Computed values

Task: estimate the DFT (r2SCAN) result for the neutral H interstitial in face-centered cubic Rh (periodic cell with 27 atoms).
Answer: density of states within about 0.4 eV of the Fermi level 1.327 states/eV per atom

Q: What does MACE-MPA-0 (machine-learned potential) give for RuIrS4 (P21/c)?
A: The shear modulus (Hill average) is 129.9 GPa, the Young's modulus (Hill average) is 322.9 GPa, the highest zone-centre vibration of the computed cell is 375.4 cm⁻¹, the energy of mixing from IrS2 and RuS2 in the Pa-3 structure is -15.13 meV/atom, the Poisson's ratio (Hill average) is 0.243 and the longitudinal speed of sound in a polycrystal is 7.092 km/s.

Q: What does r2SCAN0 give for Bi on the Fe site in FeLi2Br4 (Cmmm) (1 out of 4) (remark: doubtful)?
A: The calculated widest gap near the Fermi level is 1.700 eV.

Q: What does DFT-PBEsol give for a (110)-cut slab of AlCoVTi (approx. thickness 8 Å, Mg instead of the outermost Al)?
A: The net moment is 0.1 μB/atom.

Q: What does r2SCAN+SOC give for a (001) slab of Ga2Pt4Sr (P4_2/mnm) (thickness t = 10.0 Å)?
A: The work function is 4.2 eV.

Task: estimate the HSEsol result for a (001) slab of Y3Ge2Si2 (C2/m) (thickness t = 6.7 Å).
Answer: density of states within about 0.2 eV of the Fermi level 0.460 states/eV per atom

Task: estimate the HSE06+D3(BJ) result for an ultrathin sheet of Pt2SnV2Se10 (Cm) (2 layers thick).
Answer: largest spin moment on one atom 1.603 μB

Q: What does vdW-DF2 give for Cu6PtPdMg4 (R-3m) (remark: doubtful: it includes the strain energy of another functional's geometry)?
A: The energy of formation is -0.3 eV/atom.

Task: estimate the DFT (r2SCAN) result for a neutral Cu vacancy defect in Cu2ScLuO2Se2 (P4mm) (32-atom supercell, referenced to the pure elements) (remark: doubtful: it includes the strain energy of another functional's geometry).
Answer: defect formation energy -0.1 eV

Task: estimate the EAM (force field) result for Mo3Ta2 (R-3m).
Answer: volume 17 Å³/atom

Task: estimate the HSE06+D3(BJ) result for W3SeS5 (Cm).
Answer: calculated band gap 1.5 eV

Q: What does hybrid DFT (HSE06) give for a (100)-cut slab of Ni6Sc2Si (roughly 8 angstroms thick, using the ordered phase's crystallographic axes, outermost nickel atoms replaced by platinum)?
A: The calculated band gap is 0.0 eV.

Task: estimate the rev-vdW-DF2 result for a (100) slab of Ba4SbTe2Br (I4/mmm) (thickness t = 13.8 Å).
Answer: electron affinity 2.8 eV

Q: What does SevenNet-0 (machine-learned potential) give for Ni substituting for Cu in Ag2CuAl2 (R3m) (1 in 7)?
A: The substitution energy is -0.3 eV.

Q: What does DFT-PBEsol give for a (11-20) slab of NiCo4Fe (P3m1) (thickness t = 6.1 Å)?
A: The density of states within about 0.2 eV of the Fermi level is 1.161 states/eV per atom, the spin polarisation near the Fermi level is -68.86 % and the largest spin moment on one atom is 2.920 μB.

Task: estimate the DFT (LDA) result for SiSe2 (P2_1/c) (remark: doubtful: it includes the strain energy of another functional's geometry).
Answer: energy of formation -0.4 eV/atom
Measurements on SiSe2 (Ibam) find a formation enthalpy of -180 kJ/mol, or -0.61 eV/atom (298 K, thermochemical tables).

Task: estimate the SevenNet-0 (machine-learned potential) result for Ni6Sc2Ge (C2/m).
Answer: shear modulus (Hill average) 39.11 GPa, Young's modulus (Hill average) 107.7 GPa, Poisson's ratio (Hill average) 0.377, longitudinal speed of sound in a polycrystal 5.317 km/s, transverse speed of sound in a polycrystal 2.364 km/s and elastic Debye temperature 333.0 K

Q: What does mBEEF give for Sr8N4O (F-43m)?
A: The mean electron mass is 0.81 m_e.

Task: estimate the BLYP result for a (110) slab of γ-CuI (F-43m) (thickness t = 6.3 Å).
Answer: surface energy 0.1 J/m2

Q: What does hybrid DFT (HSE06) give for the (101) surface of RhCo4Al5 (P4/mmm) (11.2 Å film)?
A: The net moment is 0.4 μB/atom.

Q: What does DFT (r2SCAN) give for a neutral N vacancy in InAl2NP2 (I-4m2) (30-atom cell)?
A: The mean outward shift of the defect site's first shell of neighbours is 0.195 Å and the largest shift of a host atom is 0.235 Å.

Q: What does PBE0-1/3 give for a neutral Mg vacancy defect in Ac2MgO4 (I4/mmm) (periodic cell with 35 atoms)?
A: The calculated widest gap near the Fermi level is 2.682 eV, the calculated gap between filled and empty levels is 0.000 eV, the net spin moment of the cell is 2 μB and the largest spin moment on one atom is 0.406 μB.

Task: estimate the BEEF-vdW result for the (10-10) surface of YSc2S3 (P-3m1) (12.9 Å film) (remark: doubtful: it includes the strain energy of another functional's geometry).
Answer: surface energy 1.1 J/m2

Q: What does hybrid DFT (HSE06) give for AgMgKSe2 (Cmme)?
A: The calculated widest gap near the Fermi level is 2.686 eV and the calculated gap between filled and empty levels is 2.686 eV.

Task: estimate the DFT-PBEsol result for a (001) slab of LiO2 (Pbca) (thickness t = 7.4 Å).
Answer: ionization energy 4.9 eV

Q: What does DFT-PBEsol give for ZnMg3S4 (P-43m)?
A: The calculated widest gap near the Fermi level is 2.865 eV and the calculated gap between filled and empty levels is 2.865 eV.

Task: estimate the r2SCAN+SOC result for a (100) slab of MoTi3N2 (C2/m) (thickness t = 8.5 Å).
Answer: calculated band gap 0.0 eV

Q: What does LDA (VWN) give for Li2FrP (Pmmn)?
A: The calculated band gap is 0.5 eV.

Q: What does PBEsol+DMFT give for GaFeCr2N (P4/mmm)?
A: The largest lasting moment of a d shell in the paramagnet is 2.101 μB and the largest instantaneous moment of a d shell is 2.837 μB.

Q: What does DFT-PBEsol give for FeZr6Si2 (P31m)?
A: The density of states within about 0.4 eV of the Fermi level is 1.014 states/eV per atom.

Q: What does hybrid DFT (HSE06) give for the neutral B interstitial in Ni10ScLa (Pmmm) (24-atom supercell, referenced to the pure elements) (remark: doubtful: it includes the strain energy of another functional's geometry)?
A: The defect formation energy is 0.7 eV.

Q: What does DFT (LDA) give for a (10-10) slab of Al2Pt3Sc (P6_3/mmc) (thickness t = 3.7 Å)?
A: The work function is 4.4 eV.